{"formula": "antifluorite K2S", "xc": "HSE06", "calculated minimum direct band gap [eV]": 3.50}
{"formula": "O3PtZn", "sg": "R-3", "xc": "r²SCAN", "crystal density [g/cm^3]": 9.44, "energy relative to competing phases [meV/atom]": 39, "E_coh [eV atom⁻¹]": 4.15}
{"formula": "SbSe2Tl", "sg": "P21/c", "xc": "r2SCAN+rVV10", "mean atomic volume [A^3/atom]": 30.3, "experimental value": "SbSe2Tl (Cmmm): volume 28.21 Å³/atom (diffraction)"}
{"formula": "Br8Ca3Te5Y4", "sg": "C2/m", "xc": "r²SCAN", "mean atomic volume [A^3/atom]": 35.9}
{"formula": "CsAuTe", "sg": "Cmcm", "xc": "HSEsol", "net magnetic moment μ [μB/atom]": 0.00}
{"formula": "BNU2", "sg": "Cmcm", "xc": "r²SCAN", "net magnetic moment μ [μB/atom]": 0.00}
{"formula": "HLuSe", "sg": "P-6m2", "xc": "r2SCAN+rVV10", "enthalpy of formation [eV atom⁻¹]": -1.59}
{"formula": "CsF6KSn2", "sg": "Fm-3m", "xc": "r²SCAN", "mean atomic volume [A^3/atom]": 20.8}
{"formula": "B6As", "sg": "R-3m", "xc": "HSE06", "calculated band gap E_g [eV]": 3.40, "experimental value": "band gap 3.47 eV"}
{"formula": "CoGeMg", "sg": "P4/nmm", "xc": "PBE", "crystal density [g/cm^3]": 5.53, "energy relative to competing phases [meV/atom]": -72, "E_coh [eV atom⁻¹]": 3.70, "Fermi-level density of states [per eV per atom]": 0.58}
{"formula": "SbSc3Te3", "sg": "Amm2", "xc": "r²SCAN", "mean atomic volume [A^3/atom]": 28.8}
{"formula": "Cl12Fe3Rb4", "sg": "R-3m", "xc": "r2SCAN+U+rVV10", "calculated band gap E_g [eV]": 1.59}
{"formula": "FeTaO4", "sg": "P-421m", "xc": "r2SCAN+rVV10", "largest atomic magnetic moment [μB]": 3.86, "saturation magnetization [T]": 0.00, "energy of the lowest non-ferromagnetic order relative to the ferromagnetic state [meV per magnetic atom]": -153, "experimental value": "FeTaO4 (P42/mnm): ordered moment 2.96 μB (for Fe, 77 K)"}
{"formula": "LuNiO3", "sg": "P-1", "xc": "r2SCAN+U", "mean atomic volume [A^3/atom]": 11.7, "experimental value": "LuNiO3 (P21/c): volume 10.31 Å³/atom (diffraction)"}
{"formula": "SrRu2B2", "sg": "Fddd", "xc": "PBE", "mean atomic volume [A^3/atom]": 15.4}
{"formula": "Cl2F4K2Mn", "sg": "I4/mmm", "xc": "r2SCAN+U", "enthalpy of formation [eV atom⁻¹]": -2.49}
{"formula": "Ni2O7P2", "sg": "P-31m", "xc": "r2SCAN+U", "enthalpy of formation [eV atom⁻¹]": -2.07}
{"formula": "EuF2", "sg": "P63/mmc", "xc": "r²SCAN", "net magnetic moment μ [μB/atom]": 2.33}
{"formula": "CrO6TeYb", "sg": "P-31c", "xc": "r2SCAN+U", "spin polarisation of the current along its most favourable direction [%]": 0.0, "max. AM spin splitting [eV]": 0.00, "avg. altermagnetic splitting ΔE_avg [eV]": 0.000, "energy by which the lowest altermagnetic ordering is favored over its best non-AM competitor [meV per magnetic atom]": -114.4}
{"formula": "TlBiPd2O6", "sg": "Cccm", "xc": "r2SCAN+rVV10", "enthalpy of formation [eV atom⁻¹]": -0.81}
{"formula": "K2NaO6Os", "sg": "Fmm2", "xc": "r²SCAN", "mean atomic volume [A^3/atom]": 14.5}
{"formula": "CCo6CrSc", "sg": "F-43m", "xc": "PBE", "crystal density [g/cm^3]": 7.80, "energy relative to competing phases [meV/atom]": 66, "E_coh [eV atom⁻¹]": 5.23, "Fermi-level density of states [per eV per atom]": 0.69}
{"formula": "Cl8Fe2Rb3", "sg": "Amm2", "xc": "r2SCAN+U+rVV10", "crystal density [g/cm^3]": 2.81}
{"formula": "CdF7RbZr", "sg": "Cmcm", "xc": "r²SCAN", "enthalpy of formation [eV atom⁻¹]": -3.44}